Simulation summary

Q: What does r2SCAN give for CaGeAs2O8 in C2/m, No. 12 (remark: without LO-TO splitting)?
A: The highest zone-center phonon is 946 cm⁻¹.

Q: What does r²SCAN+D3(BJ) give for Mg4Cl3FAt4 in I-42m, No. 121?
A: The lowest optical phonon at the zone centre (negative if imaginary) is -107.5 cm⁻¹.

Q: What does PBEsol give for MgZnSSe in R3m, No. 160 (ε_biax = +1.5% in the (10-10) plane)?
A: The static dielectric constant is 8.7.

Q: What does PBEsol give for Ti2Au3Ag in P4mm, No. 99 (keeping the Sc2Au3Ag lattice)?
A: The resistivity times mean free path, ρλ (mean over directions) is 24.70 10⁻¹⁶ Ω m², the resistivity times mean free path, ρλ (in the basal plane) is 21.29 10⁻¹⁶ Ω m² and the resistivity times mean free path, ρλ (along c) is 36.34 10⁻¹⁶ Ω m².

Q: What does HISS give for delafossite copper indium oxide in R-3m, No. 166?
A: The volume is 13.5 Å³ per atom.
Experimentally, it has a volume of 13.60 Å³/atom (diffraction).

Task: estimate the r2SCAN result for CsTlBr2 in R-3m, No. 166.
Answer: static dielectric constant 10.3

Q: What does PET-OMAD-S (machine-learned potential) give for CaYSe2 in P4/mmm, No. 123?
A: The elastic constant C44 is 23.11 GPa, the Poisson's ratio (Hill average) is 0.286, the longitudinal speed of sound in a polycrystal is 4.842 km/s, the transverse speed of sound in a polycrystal is 2.652 km/s and the elastic Debye temperature is 306.4 K.

Task: estimate the HISS result for TaNi2Ga in P4/mmm, No. 123.
Answer: theoretical band gap 0.00 eV

Task: estimate the HISS result for Mn9CoPt2 in P-3m1, No. 164 (remark: not the ground state).
Answer: density of states within about 0.4 eV of the Fermi level 0.266 states/eV per atom and spin polarisation near the Fermi level 34.16 %

Q: What does r2SCAN give for Hg2Cd2Se3Te in Pm, No. 6 (ε_biax = +0.75% in the (100) plane)?
A: The theoretical band gap is 0.00 eV.

Task: estimate the r²SCAN+D3(BJ) result for In2TaNbO8 in P2 (+1.5% biaxial strain in the (010) plane) (remark: without LO-TO splitting).
Answer: highest zone-center phonon 808 cm⁻¹

Task: estimate the HSE06 result for Cs2PbClI2Br3 in Fmm2, No. 42 (remark: doubtful: the cell and its end members may not have kept one structure).
Answer: energy of mixing from Cs2PbClBr5 and Cs2PbClI5 in the I4mm structure 2.261 meV/atom

Task: estimate the r2SCAN result for zinc-blende CdTe in F-43m (-1.6% uniaxial strain along [110]).
Answer: volume 35.1 Å³ per atom
As measured, unstrained CdTe (F-43m) has a volume of 34.01 Å³/atom (diffraction).

Q: What does HSE06 give for Ba2InO3Br in P4/nmm (-1% biaxial strain in the (001) plane)?
A: The theoretical smallest direct gap is 3.907 eV.

Q: What does HSE12s give for ScIn2Al in P4/mmm (remark: without LO-TO splitting)?
A: The highest zone-center phonon is 247 cm⁻¹.

Task: estimate the EAM (force field) result for ordered Ta5Mo0.5W0.5 in P-1, No. 2.
Answer: transverse speed of sound in a polycrystal 2.140 km/s and elastic Debye temperature 275.0 K

Task: estimate the PET-OMat-S (machine-learned potential) result for Ti6Al2P in P-62m, No. 189 (remark: without LO-TO splitting).
Answer: highest zone-center phonon 417 cm⁻¹

Q: What does N12-SX give for SrMoF6 in P312, No. 149 (ε_biax = +1.6% in the (11-20) plane)?
A: The theoretical band gap is 2.27 eV.

Task: estimate the rev-vdW-DF2 result for 3R-MoSSe (+1.5% biaxial strain parallel to (0001), zero out-of-plane strain).
Answer: energy relative to the unstrained cell 6.140 meV/atom and mean in-plane stress, positive in tension 3.495 GPa

Task: estimate the PBEsol result for Sc2H2O2SeS in Pm (remark: without LO-TO splitting).
Answer: highest zone-center phonon 3087 cm⁻¹

Q: What does LAK give for ordered K2S0.5Se0.5 in P4/mmm, No. 123?
A: The theoretical smallest direct gap is 2.579 eV.

Q: What does PBEsol give for ScPtZn in Cmcm?
A: The electron-phonon coupling constant λ is 0.281 and the electrons' mean free path at 300 K is 9.890 nm.

Task: estimate the EAM (force field) result for ZrNi4Ag in F-43m, No. 216 (ε_biax = +2.4% in the (001) plane).
Answer: volume 13.6 Å³ per atom

Task: estimate the WC result for HfCoNiSi3 in R3m, No. 160.
Answer: density of states within about 0.2 eV of the Fermi level 0.348 states/eV per atom

Task: estimate the r2SCAN result for AuIn2 in Fm-3m, No. 225 (ε_biax = +1% in the (110) plane).
Answer: theoretical band gap 0.00 eV
When unstrained AuIn2 (Fm-3m) is measured, the band gap is 0 eV (a metal, no gap).

Task: estimate the r²SCAN+D3(BJ) result for Na2HgSe2 in I4/mmm, No. 139.
Answer: formation energy -0.87 eV per atom

Task: estimate the RS-DDH result for CaRhO6I in P312, No. 149.
Answer: theoretical smallest direct gap 4.045 eV

Q: What does r2SCAN give for ZrVAg in P4/nmm, No. 129?
A: The theoretical band gap is 0.00 eV.

Task: estimate the PBEsol result for RbSnGaF6 in P1, No. 1 (remark: doubtful).
Answer: mean distance to the nearest neighbour 2.036 Å, lattice constant a 5.325 Å and mean distance from the Ga site to its 6 nearest neighbours 1.911 Å

Q: What does LAK give for InGa2BN4 in R3m, No. 160?
A: The theoretical smallest direct gap is 1.532 eV.

Task: estimate the r2SCAN result for Mg3VO4 in P2/c, No. 13 (ε_biax = -3.6% in the (100) plane) (remark: without LO-TO splitting).
Answer: highest zone-center phonon 634 cm⁻¹

Q: What does EV93 give for ordered WTe1.25Se0.75 in Cm, No. 8 (remark: doubtful)?
A: The hole mass (harmonic mean over directions) is 1.276 m_e.